PET-OMat-S (machine-learned potential) run on Li12CrMoN8 (P-4m2) finished: shear modulus (Hill average) = 69.10 GPa, Young's modulus (Hill average) = 162.4 GPa, elastic constant C11 = 185.4 GPa, elastic constant C12 = 48.44 GPa, elastic constant C13 = 32.65 GPa, elastic constant C33 = 156.9 GPa
revPBE run on Fe3PdN (Pm-3m), on the lattice of Fe3NiN finished: magnetic moment = 1.6 μB/atom
r²SCAN+rVV10 run on Sb₃AsSe₃ (#160), -2.4% uniaxial strain along [1-100] finished: volume = 31 Å³/atom
PET-OMAD-S (machine-learned potential) run on Ga₂AlSb₃ (#119), +0.75% shear strain between [110] and [001] finished: energy relative to the unstrained cell = 0.189 meV/atom, shear stress = 0.274 GPa
r²SCAN+D3(BJ) run on NbWS₄ (#8), -1.5% uniaxial strain along [010] finished: volume = 18 Å³/atom
DFT-PBEsol run on Si₂GeN₄ (#11), -1% uniaxial strain along [010] finished: volume = 11 Å³/atom
DFT-PBE run on L12 LaPd₃ finished: volume = 19 Å³/atom [experiment: volume 18.89 Å³/atom (diffraction)]
DFT-PBE run on Ba₂YCo₄O₈ (#65) finished: density of states within about 0.4 eV of the Fermi level = 0.683 states/eV per atom, spin polarisation near the Fermi level = -69.37 %, largest spin moment on one atom = 1.943 μB
DFT (r2SCAN) run on Pb₂ZrSnO₆ (#160) finished: volume = 14 Å³/atom
WC run on ThB₆ (#221), +1.6% biaxial strain in the (001) plane finished: density of states within about 0.2 eV of the Fermi level = 0.239 states/eV per atom
PET-OMAD-S (machine-learned potential) run on Ga₂AlP₃ (#21), -1.5% biaxial strain in the (010) plane finished: energy relative to the unstrained cell = 3.539 meV/atom, mean in-plane stress, positive in tension = -1.883 GPa
DFT-PBEsol run on HfWO₅ (#31) finished: volume = 14 Å³/atom
PBE+D3(BJ) run on ordered Al₂Se₁.₅Te₁.₅ (#10) finished: lattice constant a = 6.606 Å, lattice constant b = 3.821 Å, lattice constant c = 9.569 Å, density = 5.106 g/cm³, mean distance to the nearest neighbour = 2.587 Å, β of the conventional cell = 101.5 °
rSCAN run on TiWSi₄ (#38), -3.6% uniaxial strain along [001] finished: density of states within about 0.2 eV of the Fermi level = 0.445 states/eV per atom
PBE0 run on CuSbOSe (#160), at 2 GPa finished: calculated smallest direct gap = 2.575 eV
DFT-PBEsol run on GaAlNP (#156), -1% biaxial strain in the (10-10) plane finished: lowest optical phonon at the zone centre (negative if imaginary) = 106.5 cm⁻¹
PBE0@PBE run on MgSO₄ (#63), -2.25% uniaxial strain along [010], other dimensions held finished: calculated smallest direct gap = 8.912 eV
DFT-PBE run on HfVNbN3 (Imm2), at 16 GPa finished: density of states within about 0.2 eV of the Fermi level = 0.470 states/eV per atom
DFT-PBE run on Pb₂NbSnO₆ (#123) finished: volume = 14 Å³/atom
DFT-PBE run on TbNi₄Si (#65) finished: density of states within about 0.2 eV of the Fermi level = 1.403 states/eV per atom, spin polarisation near the Fermi level = -56.83 %, largest spin moment on one atom = 5.796 μB
DFT-PBEsol run on MnFePtNi (#47) finished: magnetic moment = 1.8 μB/atom
rev-vdW-DF2 run on ordered W₀.₂₅Mo₀.₇₅S₂ (#25) finished: volume = 18 Å³/atom
DFT (LDA) run on Au₂InAs (#31) finished: density = 12.49 g/cm³, mean distance to the nearest neighbour = 2.666 Å, lattice constant a = 3.816 Å, lattice constant b = 6.751 Å, lattice constant c = 6.024 Å, mean distance from the Au site to its 9 nearest neighbours = 2.856 Å
MACE-MPA-0 (machine-learned potential) run on Ag₂TaNbO₆ (#148) finished: elastic constant C44 = 66.93 GPa, Poisson's ratio (Hill average) = 0.314, longitudinal speed of sound in a polycrystal = 5.765 km/s, transverse speed of sound in a polycrystal = 3.003 km/s, elastic Debye temperature = 430.4 K
HSE06@PBE run on WSnO4 (Pnna), +2.4% biaxial strain in the (010) plane finished: calculated smallest direct gap = 2.666 eV [experiment: unstrained WSnO4 (β, P213): optical gap 2.91 eV (powder, microcubes)]
rSCAN run on SnSi2 (C2/m) finished: calculated band gap = 0.4 eV
HSE06@PBE run on low quartz (SiO₂), -2.4% uniaxial strain along [0001] finished: calculated smallest direct gap = 7.881 eV [experiment: unstrained SiO2 (P42/mnm): optical gap 8.75 eV (single crystal, 290 K, optical absorption threshold)]
DFT-PBE run on InTe (Fm-3m) finished: density of states within about 0.2 eV of the Fermi level = 0.502 states/eV per atom
PBE+D3(BJ) run on β-InSe, -0.8% biaxial strain in the (0001) plane finished: calculated band gap = 0.5 eV [experiment: InSe (P63/mmc): band gap 1.34 eV (as the energy of the lowest free exciton, at 17 K, by optical absorption, on a single crystal)]
Tersoff (force field) run on ordered Si₀.₅Ge₀.₅ (#166), +2% uniaxial strain along [11-20] finished: lowest optical phonon at the zone centre (negative if imaginary) = 122.8 cm⁻¹
DFT-PBEsol run on Mg₂TlAlCl₈ (#65), at 1.5 GPa finished: longest distance from Cl to its first shell of neighbours = 2.490 Å, change in volume = -9.649 %
DFT (r2SCAN) run on hexagonal perovskite RbNiCl₃, -1.5% biaxial strain in the (0001) plane finished: largest spin moment on one atom = 1.595 μB, energy relative to the unstrained cell = 1.776 meV/atom, mean in-plane stress, positive in tension = -0.797 GPa [experiment: unstrained RbNiCl3 (P63/mmc): ordered moment 1.3 μB (for Ni, extrapolated to 0 K, neutron diffraction)]